DFT results

TaNb3C4 in Pmmm, no. 47 (-1.5% uniaxial strain along [001]) was studied in MACE-MPA-0 (machine-learned potential), where its atomic volume equals 11 A^3/atom.

Within PET-OMAD-S (machine-learned potential), In3AlAsSb3 in Pmm2, no. 25 is found to have a compression modulus of 45 GPa.

Within PET-OMat-S+D3(BJ) (machine-learned potential), SbPN2Cl4 in Cm, no. 8 is found to have an atomic volume of 25 A^3/atom.

MnFe2 in Cmmm, no. 65 (+1.5% biaxial strain in the (001) plane) was studied in DFT (PBE), where its largest Mn–ligand distance in the first coordination shell equals 2.888 angstrom and its strain perpendicular to the (001) plane equals -1.066 %.

ScAl2BN4 in Pm was studied in r2SCAN meta-GGA, where its calculated minimum vertical band gap equals 3.679 eV.

Within MACE-MPA-0 (machine-learned potential), chalcopyrite CuGaSe2 (-0.5% uniaxial strain along [110]) is found to have an atomic volume of 23 A^3/atom. Experimentally, unstrained CuGaSe2 (I-42d) has a volume of 21.76 Å³/atom (293 K, diffraction).

Within AM05, bcc W is found to have a N(E) within ~0.2 eV of E_F of 0.441 states/eV per atom, an avg. Fermi velocity v_F of 8.298 10⁵ m/s, a Hill-averaged shear modulus G_H of 161.3 GPa, a Hill-averaged Young's modulus of 417.2 GPa, a second-order elastic constant C11 of 565.8 GPa and a second-order elastic constant C12 of 222.1 GPa. Experiment gives W (Im-3m) a shear modulus of 160.2 GPa (295 K, Voigt-Reuss-Hill average of ultrasonic elastic constants), a Young's modulus of 400 GPa (wire), a C11 of 501 GPa (bcc) and a C12 of 199 GPa (single crystal, 298 K).

Within DFT (PBE), a 2D sheet of ZrS2 is found to have an ionization potential (IP) of 6.5 eV.

Within r2SCAN meta-GGA, w-AlN (at 3 GPa) is found to have an atomic volume of 10 A^3/atom. As measured, AlN (P63mc) at ambient pressure has a volume of 10.43 Å³/atom (diffraction).

2H-NbS2 in P63/mmc (at 6 GPa) was studied in PBE+D3(BJ), where its relative change in volume ΔV/V_0 equals -8.322 %.

Within DFT (PBEsol), ZnWO4 in F-43m (on the lattice of ZnTeO4) is found to have a Hill-averaged shear modulus G_H of 12.02 GPa, a Hill-averaged Young's modulus of 33.87 GPa, a second-order elastic constant C11 of 71.31 GPa, a second-order elastic constant C12 of 57.33 GPa and a second-order elastic constant C44 of 17.28 GPa.

KO3Cl phase II was studied in rSCAN, where its calculated minimum vertical band gap equals 5.451 eV. As measured, KO3Cl (P21/m) has a band gap of 8.0 eV (reflection and photoemission yield spectra).